Computed values

[HISS] orthorhombic BiNi2SbO8 [Imm2]: largest local spin magnetic moment μ_spin = 1.149 μ_B
[SCAN+rVV10] cubic AlV2Nb [Fm-3m]: largest local spin magnetic moment μ_spin = 2.068 μ_B
[r2SCAN] cubic MnMoAs [F-43m], (110) slab, 11.9 Å thick layer (remark: doubtful): largest local spin magnetic moment μ_spin = 3.144 μ_B
[HSE06] tetragonal nickel tantalate [P42/mnm], (001) slab, 18.0 Å thick layer: largest local spin magnetic moment μ_spin = 1.759 μ_B
[r2SCAN] trigonal VTa2O6 [P-31m], (11-20) slab, 7.7 Å thick layer: largest local spin magnetic moment μ_spin = 2.211 μ_B
[r2SCAN] ReCr2O6 [P42/mnm], (100) surface, 6.7 Å film: largest local spin magnetic moment μ_spin = 2.524 μ_B
[PBEsol+U] rhombohedral NiPdF6 [R-3]: largest local spin magnetic moment μ_spin = 1.774 μ_B
[PBEsol+D3(BJ)+U+SOC] rhombohedral GdNaSe2 [R-3m]: largest local spin magnetic moment μ_spin = 6.836 μ_B, magnitude of the largest atomic orbital magnetic moment = 0.007 μ_B
[r2SCAN] CaMgS2, (001) film, about 8 Å thick (on the ordered crystal's own axes), with Mn for the outermost Mg: largest local spin magnetic moment μ_spin = 4.411 μ_B
[r2SCAN+rVV10] delafossite silver aluminate [R-3m], substitutional ruthenium impurity at the silver site, 1 in every 7 substituted (remark: doubtful: differences from other cells or methods may come from unequal k-meshes, smearings or other settings): largest local spin magnetic moment μ_spin = 1.726 μ_B
[r2SCAN] fergusonite samarium niobate: largest local spin magnetic moment μ_spin = 4.822 μ_B
[vdW-DF-cx] Ta5Fe [P4/mmm], (110) surface, 4.5 Å film: largest local spin magnetic moment μ_spin = 0.002 μ_B
[r2SCAN] Ba3Rh2BiO9 [P-3m1]: largest local spin magnetic moment μ_spin = 0.818 μ_B
[r2SCAN] rhombohedral TlLiNa2Cl6 [R3], neutral vacancy on the sodium sublattice (site 1 of 2), periodic cell with 40 atoms (remark: doubtful: the cell's symmetry or starting geometry may have kept it from a lower structure): largest local spin magnetic moment μ_spin = 0.149 μ_B
[PBEsol] trigonal NiMg2O3 [P-3m1]: largest local spin magnetic moment μ_spin = 1.554 μ_B
[WC] alpha-nickel molybdate: largest local spin magnetic moment μ_spin = 1.549 μ_B; vs measured: ordered moment 1.62 μB (for Ni, 1.5 K, neutron powder diffraction)
[r2SCAN] Pd9NiSn2 [P4/mmm], Pb substituting for Sn, 1 in 4 (remark: doubtful): largest local spin magnetic moment μ_spin = 1.104 μ_B
[HSEsol] orthorhombic Mn2CrSrF8 [Cmmm], (100) slab, 7.0 Å thick layer (remark: not the ground state): largest local spin magnetic moment μ_spin = 4.387 μ_B
[SCAN+rVV10] tetragonal phosphonium bromide [P4/nmm], neutral interstitial hydrogen, periodic cell with 48 atoms (remark: doubtful: differences from other cells or methods may come from unequal k-meshes, smearings or other settings): largest local spin magnetic moment μ_spin = 0.316 μ_B
[TM] RbCaVCl6 [P312]: largest local spin magnetic moment μ_spin = 1.855 μ_B
[BLYP+U] tetragonal CoHgC4N4Se4 [I-4]: largest local spin magnetic moment μ_spin = 2.724 μ_B
[WC] rhombohedral SnFeLa2O6 [R-3] (remark: not the ground state): largest local spin magnetic moment μ_spin = 3.559 μ_B
[PBEsol+SOC] monoclinic CuRaB2O5 [C2]: largest local spin magnetic moment μ_spin = 0.581 μ_B, magnitude of the largest atomic orbital magnetic moment = 0.036 μ_B
[r2SCAN+D3(BJ)] rhombohedral Te4O9 [R-3], substitutional arsenic impurity at the tellurium site (6-fold site), 1 in every 8 substituted: largest local spin magnetic moment μ_spin = 0.061 μ_B
[r2SCAN] CdCl2-type cobalt chloride: largest local spin magnetic moment μ_spin = 2.559 μ_B; vs measured: ordered moment 3.1 μB (rhombohedral, for Co, neutron diffraction)
[PBEsol] monoclinic MnCaCsCl6 [C2], (100) slab, 3.5 Å thick layer: largest local spin magnetic moment μ_spin = 3.402 μ_B
[PBEsol+U] rhombohedral MnB2GeO6 [R-3]: largest local spin magnetic moment μ_spin = 4.664 μ_B
[HSE06] rhombohedral Eu2PI [R-3m], (11-20) slab, 8.5 Å thick layer: largest local spin magnetic moment μ_spin = 6.935 μ_B
[r2SCAN+rVV10] MgLa2MnO6 [R-3]: largest local spin magnetic moment μ_spin = 2.582 μ_B
[r2SCAN+rVV10] orthorhombic AlCrSe3 [Cmc21], atomically thin sheet, 2-layer stack: largest local spin magnetic moment μ_spin = 3.052 μ_B
[BLYP] CrAs2 [Cmc21], (110) surface, 8.8 Å film: largest local spin magnetic moment μ_spin = 2.847 μ_B
[r2SCAN+rVV10] rhombohedral PrNaS2 [R-3m], (11-20) slab, 4.1 Å thick layer: largest local spin magnetic moment μ_spin = 1.884 μ_B